Formula, Symmetry, System, Theory, Remark, Result, measured
ordered Hf₀.₂Ti₀.₈N, R3̄m, "P on the N site (P_N) (site 2 of 3), 1 in 20", PBEsol, -, density of states within about 0.4 eV of the Fermi level 0.390 states/eV per atom, -
ordered PtGe₀.₂₅Si₀.₇₅, Pm, -, PBEsol, -, density of states within about 0.4 eV of the Fermi level 0.249 states/eV per atom, -
ordered Zr₀.₅Ti₀.₅C, R3̄m, -, WC, -, density of states within about 0.4 eV of the Fermi level 0.171 states/eV per atom, -
hexagonal close-packed Zr(112̄0) surface, -, 9.6 Å film, r2SCAN+rVV10, -, density of states within about 0.4 eV of the Fermi level 1.171 states/eV per atom, -
4H-Ag, P63/mmc, -, LAK, -, density of states within about 0.4 eV of the Fermi level 0.271 states/eV per atom, -
AgPdRb₂F₆, I4/mmm, "neutral missing Rb atom (v_Rb), 30-atom cell", r2SCAN, doubtful: this method may have relaxed the cell to another structure than the given one, density of states within about 0.4 eV of the Fermi level 0.232 states/eV per atom, -
PtSTe, P3m1, "Bi on the Te site (Bi_Te), 1 in 9", SCAN, -, density of states within about 0.4 eV of the Fermi level 0.206 states/eV per atom, -
Ge₅Si₂C, P3m1, "In on the Ge site (In_Ge) (site 4 of 5), 20% In", GFN1-xTB (tight binding), -, density of states within about 0.4 eV of the Fermi level 0.202 states/eV per atom, -
Ti₅Si₃, P6₃/mcm, "Ge on the Si site (Ge_Si), 16.7% Ge", r2SCAN, -, density of states within about 0.4 eV of the Fermi level 0.639 states/eV per atom, -
TaVC₂, R3̄m, -, LDA, -, density of states within about 0.4 eV of the Fermi level 0.441 states/eV per atom, -
Hf₂Al₄C₅, C2/m, "Ta on the Hf site (Ta_Hf), 1 in 6", PBEsol, -, density of states within about 0.4 eV of the Fermi level 0.140 states/eV per atom, -
Cu2Ga2SeS3, I4/mmm, -, r2SCAN, -, density of states within about 0.4 eV of the Fermi level 0.369 states/eV per atom, -
tetragonal WSi2, I4/mmm, "V substituting for W, 20% V", PBE, -, density of states within about 0.4 eV of the Fermi level 0.231 states/eV per atom, -
Al₃Zr, C2/m, "Ga on the Al site (Ga_Al) (site 3 of 3), 1 in 24", r2SCAN, -, density of states within about 0.4 eV of the Fermi level 0.240 states/eV per atom, -
Ga₄B₂P₅Sb, P3m1, -, rev-vdW-DF2, -, density of states within about 0.4 eV of the Fermi level 0.115 states/eV per atom, -
Ti3Co3GeSi2, P31m, "neutral Si vacancy, 27-atom cell", PBE, -, density of states within about 0.4 eV of the Fermi level 0.743 states/eV per atom, -
Ni₂Co₂Ru, R3̄m, -, r2SCAN, -, density of states within about 0.4 eV of the Fermi level 1.125 states/eV per atom; spin polarisation near the Fermi level -41.84 %; largest spin moment on one atom 1.994 μB, -
MoWTaN₃, P3m1, "Bi on the Ta site (Bi_Ta), 1 in 4", r2SCAN, doubtful: the cell isn't fully relaxed, density of states within about 0.4 eV of the Fermi level 0.447 states/eV per atom, -
Fe2P, P4/nmm, -, vdW-DF, -, density of states within about 0.4 eV of the Fermi level 0.927 states/eV per atom; spin polarisation near the Fermi level -56.79 %; largest spin moment on one atom 1.853 μB, "Fe2P (P-62m): ordered moment = 2.2 μB (for Fe, the largest, at the site with five P neighbours, by neutron diffraction)"
MoSTe, P3m1, -, LDA, -, density of states within about 0.4 eV of the Fermi level 0.116 states/eV per atom, -
Pt₃IrSi₄, Pm, "Ga on the Si site (Ga_Si) (site 1 of 4), 12.5% Ga", PBE, -, density of states within about 0.4 eV of the Fermi level 0.215 states/eV per atom, -
NbZrC₂, P4/mmm, "Hf on the Zr site (Hf_Zr), 1 in 8", PBE, -, density of states within about 0.4 eV of the Fermi level 0.301 states/eV per atom, -
RuOCl2, -, "sheet, under -1% of biaxial strain in its plane", PBE, -, density of states within about 0.4 eV of the Fermi level 0.257 states/eV per atom, -
Bi2Se, P-3m1, "Cl substituting for Se (6-fold site), 1 in 12", r2SCAN, -, density of states within about 0.4 eV of the Fermi level 0.459 states/eV per atom, -